DFT results

Zn4Si2O7(OH)2·H2O (space group Imm2) by MS2 => cell parameter a 8.407 Å, lattice constant b 10.735 Å, c-axis length 5.091 Å [expt.: a = 8.388, b = 10.718, c = 5.131 Å (diffraction, on the paper's own axes)]
Rb3Ti3O20P5 (space group Pca21, orthorhombic) by r2SCAN0 => calculated band gap E_g 5.5 eV [expt.: band gap = 3.54 eV (orthorhombic, UV-Vis diffuse reflectance)]
MnV2O4 (space group Fd-3m) by r2SCAN+U => atomic volume 11 Å^3/atom [expt.: volume = 11.04 Å³/atom (diffraction)]
Mn2BaP2 (space group I4/mmm, tetragonal) by r²SCAN => K_0 55 GPa